First-principles data

| Crystal | Space group | System | Functional | Computed band-gap energy [eV] | lab value |
|---|---|---|---|---|---|
| Al₆Hf₇ | No. 166 | - | r²SCAN | 0.00 | - |
| WNa₂O₄ | No. 227 | - | DD-r2SCANH with spin-orbit coupling | 8.88 | - |
| LiBaScF6 | F-43m | - | HSE06 | 9.22 | - |
| KClO₃ | No. 160 | - | an optimally tuned hybrid | 9.99 | KClO3 (P21/m): band gap = 8.0 eV (reflection and photoemission yield spectra) |
| KTeSe | No. 15 | - | HSE06 | 1.18 | - |
| AuYS₂ | No. 113 | - | HSE06 | 1.43 | - |
| NH₄LaS₂O₈ | No. 11 | - | r²SCAN | 5.35 | - |
| Cu₄Ru₅Ti₆ | No. 139 | - | r²SCAN | 0.00 | - |
| Ca2Ir2Ge | C2/m | - | r²SCAN | 0.00 | - |
| ordered Rb₀.₅Li₀.₅HgSb | No. 164 | - | HSE06 | 0.00 | - |
| Na₂RbBP₂ | No. 139 | - | DD-RSH-CAM with spin-orbit coupling | 3.30 | - |
| SnCuLa₃S₇ | No. 173 | - | r²SCAN | 2.11 | - |
| RhMgKF₆ | No. 146 | non-spin-polarized | rev-vdW-DF2 | 2.15 | - |
| ordered Rb₀.₅Na₀.₅ScO₂ | No. 10 | - | r2SCAN+rVV10 | 4.04 | - |
| Be4P2Te | I-4m2 | - | HSE06 | 1.38 | - |
| BaCsSb | No. 187 | - | r2SCAN+rVV10 | 0.00 | - |
| NbS₂ICl | No. 8 | - | r2SCAN+rVV10 | 1.55 | - |
| Ga3(AsO4)(PO4)2 | I-4 | - | G0W0 with spin-orbit coupling | 7.95 | - |
| Cu₂BaGe₂O₇ | No. 62 | - | r²SCAN | 1.70 | - |
| Pb2OF2 | P42/mcm | - | r²SCAN | 3.15 | - |
| GaSbO₄ | No. 18 | - | r²SCAN | 2.25 | - |
| Pt₃Pb₂Se₆ | No. 156 | - | HSE06 | 0.63 | - |
| AuGeAs | No. 9 | - | HSE06 | 0.42 | - |
| NbRb₂O₃F | No. 8 | - | HSE06 | 3.29 | - |
| Os₃RuSi₄ | No. 146 | - | HSE06 | 1.00 | - |
| TiYO₃F | No. 12 | - | HSE06 | 5.27 | - |
| AcNaS₂ | No. 156 | - | HSE06 | 3.59 | - |
| RuZr₅Sb₃ | No. 189 | non-spin-polarized | r²SCAN | 0.00 | - |
| VAg₂KS₄ | No. 121 | - | r²SCAN | 0.09 | - |
| ZnNa₄TeO₆ | No. 5 | - | HSE06 | 4.10 | - |
| BiSb₃O₆ | No. 1 | - | rev-vdW-DF2 | 2.35 | - |
| HgAg₂TeI₂ | No. 44 | non-spin-polarized | HSE06+D3 | 1.61 | - |